Calculated properties

When bulk Au (Fm-3m) is measured, the band gap is 0 eV (a metal, no gap). At the PBE+D3 level, the (111) face of Au [Im3̄m, #229] (8.4 Å film) shows a calculated bandgap of 0.00 eV.
According to HSE06@PBE, CdMg₅O₆ [R3, #146] has a calculated bandgap of 3.87 eV.
In experiments on ZrTiO4 (alloy, Pbcn), the band gap is 3.65 eV (diffuse reflectance at room temperature). At the HSE03 level, ZrTiO₄ [Pmmm, #47] shows a calculated bandgap of 3.11 eV.
At the HSE06@PBE level, a (110) slab of BaS (about 11 Å thick, with Ca for the outermost Ba) shows a calculated bandgap of 2.54 eV.